Simulation summary

IrSe2 [#62] by PBE+D3 → volume per atom 20 Å³ per atom [experimental value: volume = 19.35 Å³/atom (diffraction)]
beta-FeSO4 by PET-OMATPES (a learned potential that was trained on r²SCAN), at its own relaxed structure and not DFT's → volume per atom 12 Å³ per atom [experimental value: volume = 11.81 Å³/atom (293 K, diffraction)]
skutterudite EuRu4Sb12 by revPBE+D3 → volume per atom 23 Å³ per atom
α-GdC2 by r²SCAN+D4 → volume per atom 14 Å³ per atom
Pr3Ga3Ge2O10S3 [#190] by RPBE → volume per atom 17 Å³ per atom
rhombohedral CrBr3 by RPBE (remark: it relaxed far from the starting structure) → volume per atom 36 Å³ per atom [experimental value: volume = 25.74 Å³/atom (diffraction)]
Zn2MoO4(SeO3) [#4] by optB86b-vdW → volume per atom 14 Å³ per atom [experimental value: volume = 13.87 Å³/atom (293 K, diffraction)]
CsSCN [Pnma] by optB86b-vdW → volume per atom 26 Å³ per atom [experimental value: volume = 26.31 Å³/atom (diffraction)]
LiCrGe2O6 [P21/c] by PBE+U → volume per atom 11 Å³ per atom [experimental value: volume = 10.79 Å³/atom (295 K, diffraction)]
Mn2Mo3O8 [#186] by DFT (PBEsol) → volume per atom 11 Å³ per atom [experimental value: volume = 11.50 Å³/atom (diffraction)]
CaAlSiN3 [#9] by vdW-DF3-opt2 → volume per atom 12 Å³ per atom
TmAu3 [#59] by r2SCAN meta-GGA → volume per atom 19 Å³ per atom [experimental value: volume = 18.83 Å³/atom (diffraction)]
Mg2Si [Fm-3m] by revPBE → volume per atom 22 Å³ per atom [experimental value: volume = 21.22 Å³/atom (diffraction)]
NaAlGe [#129] by r²SCAN+rVV10 → volume per atom 21 Å³ per atom [experimental value: volume = 21.46 Å³/atom (diffraction)]
Tl2Hg3Te4 [#15] by r2SCAN meta-GGA → volume per atom 34 Å³ per atom [experimental value: volume = 31.42 Å³/atom (293 K, diffraction)]
xenotime HoPO4 by HSEsol → volume per atom 12 Å³ per atom [experimental value: volume = 11.86 Å³/atom (diffraction)]
Th3N4 [R-3m] by DFT (PBEsol) → volume per atom 17 Å³ per atom [experimental value: volume = 16.94 Å³/atom (diffraction)]
Ni2MnGa [#225] by MS2 → volume per atom 12 Å³ per atom
CsCl-type ScPd by PET-OMat (a learned potential that was trained on PBE), at its own relaxed structure and not DFT's → volume per atom 18 Å³ per atom [experimental value: volume = 17.69 Å³/atom (diffraction)]
LaPt [#63] by SCAN → volume per atom 25 Å³ per atom
chalcopyrite LiInTe2 [I-42d] by revPBE → volume per atom 35 Å³ per atom
Pd3P2S8 [#164] by HSEsol → volume per atom 24 Å³ per atom [experimental value: volume = 22.54 Å³/atom (diffraction)]
ZrCl3 [#193] by B3LYP (remark: it relaxed far from the starting structure) → volume per atom 73 Å³ per atom [experimental value: ZrCl3 (C2/m): volume = 40.84 Å³/atom (diffraction)]
defect chalcopyrite HgIn2Te4 [I-4] by HSEsol → volume per atom 34 Å³ per atom [experimental value: volume = 33.81 Å³/atom (diffraction)]
Ba2SmInSe5 [#36] by HSE06 hybrid DFT → volume per atom 31 Å³ per atom [experimental value: volume = 29.67 Å³/atom (153 K, diffraction)]
Bi2Mo3O12 [P21/c] by B3LYP → volume per atom 15 Å³ per atom [experimental value: volume = 14.13 Å³/atom (296 K, diffraction)]
Ta5Ge3 [#140] by r²SCAN+rVV10 → volume per atom 16 Å³ per atom
MnIrSn [F-43m] by DFT-LDA → volume per atom 18 Å³ per atom [experimental value: volume = 19.69 Å³/atom (diffraction)]
Eu2O2(SO4) [#15] by revPBE+D3 → volume per atom 13 Å³ per atom [experimental value: volume = 12.36 Å³/atom (diffraction)]
CrB-type YSi by BLYP → volume per atom 23 Å³ per atom
YNiSi3 [#65] by BEEF-vdW → volume per atom 16 Å³ per atom [experimental value: YNiSi3 (Amm2): volume = 16.59 Å³/atom (diffraction)]
CdI2-type GeI2 [P-3m1] by r2SCAN meta-GGA → volume per atom 38 Å³ per atom [experimental value: GeI2 (P-6m2): volume = 32.94 Å³/atom (diffraction)]